Task: estimate the PBEsol result for defect chalcopyrite HgGa2S4 (space group I-4).
Answer: cell volume per atom 22.5 Å³ per atom
When it is measured, the volume is 22.21 Å³/atom (diffraction).

Task: estimate the MACE-MPA-0 (machine-learned potential) result for tetragonal Al2CoCu (space group P4/mmm) (+2.4% [110] uniaxial strain) (remark: without LO-TO splitting).
Answer: highest-frequency Γ mode without LO–TO splitting 348 cm⁻¹